First-principles data

When YRe₂SiC (Cmcm) is calculated with DFT-PBEsol, the density of electronic states g(E) within roughly 0.4 eV on either side of the Fermi level is 0.488 states/eV per atom.
When Ta3Nb3Fe7 (R3m) is calculated with DFT-PBEsol, the average volume per atom is 14 Å3/atom.
We ran DFT-r2SCAN on a substitutional Sb impurity at the Te site (site 2 of 2) in ordered PbSe₀.₂₅Te₀.₇₅ (P4/mmm) (8.33% Sb) and found that its a-axis length is 4.550 Å, its unit cell dimension c is 12.91 Å, its average of the 6 shortest interatomic distances from the doping site is 3.196 Å and its volumetric strain based on volume per atom is -0.563 %.
We ran DFT-PBE on a substitutional Ge impurity at the Ga site (site 5 of 6) in Ga₃As₂Bi (P1) (1 in 12) and found that its a-axis length is 4.251 Å, its unit cell dimension b is 7.392 Å, its unit cell dimension c is 11.21 Å, its average of the 4 shortest interatomic distances from the doping site is 2.669 Å and its volumetric strain based on volume per atom is 1.048 %.
When alpha-cristobalite silicon dioxide (P4₁2₁2) is calculated with rigid-ion Morse (force field), the average volume per atom is 13 Å3/atom. In experiments on SiO2 (P41212), the volume is 14.27 Å³/atom (296 K, diffraction).
When the (111) surface plane of Cs₂TaCl₆ (Fm3̄m) (6.1 Å film) is calculated with DFT-PBE, the density of electronic states g(E) within roughly 0.2 eV on either side of the Fermi level is 1.068 states/eV per atom.
We ran DFT-r2SCAN on a substitutional Si impurity at the Ge site in Cr3Si-type V₃Ge (1 in 8) and found that its substitution energy E_sub is -0.5 eV.
When the (101) surface plane of Ni₂TlSe₂ (I4/mmm) (11.0 Å film) is calculated with DFT-r2SCAN, the WF is 4.9 eV.
When LiZr₂Sb₃ (P4̄m2) is calculated with SCAN, the density of electronic states g(E) within roughly 0.4 eV on either side of the Fermi level is 0.464 states/eV per atom.
We ran PBE+D3(BJ) on a neutral Mo-on-Hf antisite in HfMoS4 (P-6m2) (24-atom cell) and found that its avg. 1NN radial relaxation around the defect (+ outward, − inward) is -0.091 Å and its greatest distance moved by any host atom is 0.094 Å.
We ran HSE06@PBE on a two-dimensional structure of Bi₂Te₂S (R3̄m) (2 layers) and found that its computed Eg is 0.9 eV. Experiment gives bulk Bi2Te2S (R-3m) a band gap of 0.22 eV (polycrystal, from the Seebeck coefficient against temperature).
When a neutral F interstitial in InAlO3 (R32) (40-atom cell, from the pure elements) is calculated with DFT-PBE, the formation energy E_f is 0.9 eV.
We ran HSE06@PBE on a two-dimensional structure of MgSn₃O₄ (Pmm2) (1 layer) (remark: doubtful) and found that its electron affinity (EA) is 2.5 eV.
When SnGeSSe (Pmc2₁) is calculated with rev-vdW-DF2, the conduction-band effective mass is 0.29 m_e.
When Li₄H₄SeSO₁₀ (P1) is calculated with r²SCAN+D4, the average volume per atom is 10 Å3/atom.
When a substitutional C impurity at the N site (site 4 of 6) in Al₃B₅N₈ (Cm) (1 in 16) is calculated with DFT-PBEsol, the substitution energy E_sub is 4.3 eV.
When the (001) surface plane of diiron nitride (Pbcn) (9.5 Å film) is calculated with DFT-PBE, the net magnetization is 1.2 μ_B/atom.
We ran r²SCAN+rVV10 on a two-dimensional structure of 2H-tungsten disulphide (1 layer) and found that its energy of cleavage is 0.4 J m⁻².
We ran DFT-PBEsol on a (101̄0)-cut slab of palladium ditelluride (about 10 Å thick, with S for the outermost Te) and found that its density of electronic states g(E) within roughly 0.2 eV on either side of the Fermi level is 0.473 states/eV per atom.
We ran PBE+D3(BJ) on a two-dimensional structure of SnZnSe₂ (R3m) (2 layers) (remark: doubtful) and found that its electron affinity (EA) is 4.0 eV.
We ran DFT-r2SCAN on the (010) surface of Hg2ZnTe3 (Imm2) (13.8 Å film) and found that its electron affinity (EA) is 4.3 eV.
When the (112̄0) surface plane of Si₂CGe (P3m1) (3.5 Å film) is calculated with DFT-PBEsol, the ionization energy is 4.7 eV.
We ran DFT-r2SCAN on the (110) surface plane of zincblende indium(III) antimonide (9.4 Å film) and found that its electron affinity (EA) is 3.8 eV. Experiment gives the (110) surface of InSb (F-43m) an electron affinity of 4.59 eV (single crystal, (110) face, photoelectric threshold minus gap).
We ran DFT (LDA) on Be₂LaScO₅ (Cc) (remark: doubtful: it includes the strain energy of another functional's geometry) and found that its ΔEf is -3.4 eV/atom.